TASK gives CaO (under uniaxial strain of +1.5% in the [110] direction) a theoretical band-gap energy of 5.26 eV. In the lab, unstrained CaO (Fm-3m) shows an optical gap of 6.9 eV (at an unstated temperature). PBEsol gives ZnMgS2 (P4/mmm) a theoretical band-gap energy of 0.00 eV. PBEsol predicts that SnGe₃Si₆ (Imm2) (-1.5% biaxial strain parallel to (100)) has a theoretical band-gap energy of 0.00 eV. PBEsol predicts that cubic perovskite SrSiO₃ has a theoretical band-gap energy of 2.87 eV. HISS gives Fr2AgYBr2Cl4 (I4/mmm) a theoretical band-gap energy of 5.55 eV. DD-r2SCANH gives InGeS₃ (P3̄1m) a theoretical band-gap energy of 1.97 eV. r2SCAN predicts that Ga3NPSb (P3m1) (at 6 GPa) has a theoretical band-gap energy of 0.00 eV. M08-SO gives Ga2B4As3Sb3 (P3m1) a theoretical band-gap energy of 2.96 eV. r2SCAN predicts that HfRuRh₂B (P4/mmm) has a theoretical band-gap energy of 0.00 eV. r2SCAN predicts that Ti2AuAg3 (P4mm) (on the lattice of Sc2AuAg3) has a theoretical band-gap energy of 0.00 eV. HSE06 gives Sc₂O₂Se (P3̄m1) (under uniaxial strain of -3% in the [0001] direction, other dimensions fixed) a theoretical band-gap energy of 2.39 eV. HSE06 predicts that Sc2Nb2O7 (C2/m) (remark: doubtful) has a theoretical band-gap energy of 0.49 eV. DD-r2SCANH predicts that K₂CaH₃F (Immm) (+0.5% biaxial strain parallel to (001)) has a theoretical band-gap energy of 6.41 eV. HSE12s gives Sc2CoAg (P4/mmm) a theoretical band-gap energy of 0.00 eV. HSE06 predicts that RuGe₂Al₆ (P6̄2m) has a theoretical band-gap energy of 0.00 eV. HSE06 predicts that Li2GeSe3 (Imm2) has a theoretical band-gap energy of 1.53 eV.